| Compound | Symmetry | Functional | Result | measured |
|---|---|---|---|---|
| TiCoAs | Pnma | r2SCAN | magnetic moment 0.0 μB per atom | - |
| SrPt | Cmcm | PBE | magnetic moment 0.0 μB per atom | - |
| Rb2KCdF5 | P4/mmm | HSE06 | calculated band gap 5.8 eV | - |
| La2MnO6V | P21/c, monoclinic | r2SCAN | calculated least direct gap 0.13 eV | - |
| MgNa2Se4Sn | C2/c, monoclinic | r2SCAN+rVV10 | density 4.54 g/cm³; energy above competing phases -9 meV/atom; cohesive energy 3.38 eV/atom | - |
| RbAuCl4 | C2/c | G0W0 with spin-orbit coupling | calculated band gap 4.4 eV | optical gap = 2.37 eV (layered ABX4 type, monoclinic, powder absorption spectroscopy) |
| Al2LaLuO6 | Pmc21, orthorhombic | r2SCAN | formation energy -3.6 eV per atom | - |
| Cl6LiMn2 | C2/c, monoclinic | r2SCAN+U | largest atomic moment 4.39 μB; magnetisation 0.55 T; size of the spin polarisation at Fermi level 100 %; lead of parallel spins over the best other order 7 meV per magnetic atom | - |
| Bi2MgMn | P-3m1, trigonal | r2SCAN | magnetic moment 0.9 μB per atom | - |
| Na2Ni3O6 | Cm, monoclinic | r2SCAN+U | density 4.61 g/cm³; energy above competing phases 13 meV/atom | - |
| CsI5Pb2 | I4/mcm, tetragonal | r2SCAN+rVV10 | density 6.09 g/cm³; energy above competing phases 7 meV/atom; cohesive energy 2.80 eV/atom | - |
| Cl18Mn8Ni | P-3m1, trigonal | r2SCAN+U | formation energy -1.5 eV per atom | - |
| Rh2Ru2Sn4Ti3 | R-3m, rhombohedral | r2SCAN | formation energy -0.5 eV per atom | - |
| BiO6Pd3 | Cmmm, orthorhombic | r2SCAN+rVV10 | magnetic moment 0.0 μB per atom | - |
| F8GeTh | Cm, monoclinic | r2SCAN+rVV10 | shear modulus 17.2 GPa; Young's modulus 43.8 GPa | - |
| Ba2GeTe4 | I-42m | r2SCAN+rVV10 | formation energy -1.2 eV per atom | - |